DFT results

crystal  space group  case  theory  remark  result  expt.
molybdenum rhenium sulfide Mo₃ReS₈  Pmm2, orthorhombic  (010) in-plane biaxial strain of -2%  optB88-vdW  -  density of electronic states g(E) within roughly 0.4 eV on either side of the Fermi level 0.226 states/eV per atom  -
GeI₂In₂Pb  -  sheet  PW91  -  density of electronic states g(E) within roughly 0.2 eV on either side of the Fermi level 0.508 states/eV per atom  -
wurtzite CdS  -  -  PET-OMAD-S (machine-learned potential)  -  energy relative to zinc blende -1.22 meV per atom  -
GeSi₃VW  Cm, monoclinic  -  DFT-r2SCAN  -  D_calc 8.053 g cm⁻³; mean NN distance 2.581 Å; a-axis length 8.481 Å; cell length b 3.212 Å; c lattice constant 6.393 Å; conventional-cell β 112.0 deg  -
Re2MoO9  P4/mmm  -  RPBE  -  computed band gap 0.00 eV  -
cadmium zinc tungsten oxide CdZnW₂O₈  P2, monoclinic  (010) in-plane biaxial strain of +1.5%  HSE06@PBE  -  computed minimum direct band gap 4.770 eV  -
GeSi  P6̄m2, hexagonal  (101̄0) in-plane biaxial strain of -1.5%  DFT-PBE  without LO-TO splitting  top zone-centre optical mode 471 cm⁻¹  Si0.5Ge0.5 (diamond-type random alloy, Fd-3m): highest zone-centre phonon 490 cm⁻¹ (film, 300 K, Raman scattering)
paraelectric LiO₃Ta  -  -  SevenNet-l3i5 (machine-learned potential)  -  atomic volume 11.0 Å³ per atom  LiO3Ta (R3c): volume 10.57 Å³/atom (293 K, diffraction)
intermetallic PdHg₇  Pmm2, orthorhombic  in the PdAg₇ lattice  DFT-PBEsol  -  mean NN distance 2.784 Å; Hg-site bond length averaged over the 12 nearest neighbours 2.858 Å  -
trigonal Te  P3₁21, trigonal  +1% biaxial strain in (0001), no Poisson relaxation  DFT-r2SCAN  -  computed band gap 0.57 eV  unstrained Te (P3121): band gap 0.32 eV (300 K, direct)
titanium niobium oxide Ti₃NbO₈  P2/m, monoclinic  (100) in-plane biaxial strain of -1.5%  rVV10  -  strain energy 3.557 meV per atom; mean in-plane stress (negative in compression) -3.900 GPa  -
Si2GeSn  P-4m2  -  DFT-r2SCAN  without LO-TO splitting  top zone-centre optical mode 382 cm⁻¹  -
tistarite (O₃Ti₂)  -  uniaxial strain ∥ [112̄0]: +0.5%  PET-OMat-S (machine-learned potential)  -  atomic volume 10.6 Å³ per atom  unstrained O3Ti2 (R-3c): volume 10.44 Å³/atom (diffraction)
SnGeO4  Cmmm  +1.5% uniaxial strain along [010]  DFT-PBE  -  maximum first-shell O–neighbour separation r_max 2.144 Å; average lateral strain -0.103 %  -
CSi₃  Pmma, orthorhombic  -  SCAN  -  density of electronic states g(E) within roughly 0.2 eV on either side of the Fermi level 0.069 states/eV per atom  -
SnPbGe2  Pmm2  -2.4% biaxial strain in the (100) plane  DFT-PBEsol  -  density of electronic states g(E) within roughly 0.2 eV on either side of the Fermi level 0.176 states/eV per atom; mean in-plane stress (negative in compression) -1.671 GPa  -